Calculated properties

As measured, CeCoGe3 (I4mm) has a volume of 18.34 Å³/atom (diffraction). When CeCoGe3 (#42) is calculated with SevenNet-l3i5 (machine-learned potential), the average volume per atom is 18.2 Å3/atom.